First-principles data

Rh3Pt (space group I4/mmm, No. 139); r2SCAN; density of states within about 0.4 eV of the Fermi level 1.467 states/eV per atom
orthorhombic Cu2GeSe3; PBEsol; volume 21.2 Å³/atom; vs experiment: Cu2GeSe3 (Cc): volume 21.48 Å³/atom (293 K, diffraction)
SrNiS3 (space group P63/mmc); PET-OMat-S (machine-learned potential); energy of formation -0.85 eV/atom
Al2PBi (space group R-3m, No. 166); WC; calculated band gap 0.00 eV
Sr3Pb3Sn2O2 (space group R-3m, No. 166), SL with (m, n) = (2, 2); SevenNet-0 (machine-learned potential); volume 27.0 Å³/atom
ZrVCN (space group Pmma, No. 51); HSE06; energy of formation -0.93 eV/atom
Sc4Hf2TlIn (space group P4/mmm, No. 123), SL with (m, n) = (1, 1); PBEsol; elastic constant C33 98.70 GPa; elastic constant C44 77.32 GPa; Poisson's ratio (Hill average) 0.261; longitudinal speed of sound in a polycrystal 4.185 km/s; transverse speed of sound in a polycrystal 2.380 km/s; elastic Debye temperature 280.6 K
La2ZrTiSi2 (space group P-4m2); r2SCAN; lattice constant a 4.235 Å; lattice constant c 8.009 Å; density 5.468 g/cm³; mean distance to the nearest neighbour 2.901 Å; mean distance from Si to its 4 nearest neighbours 2.764 Å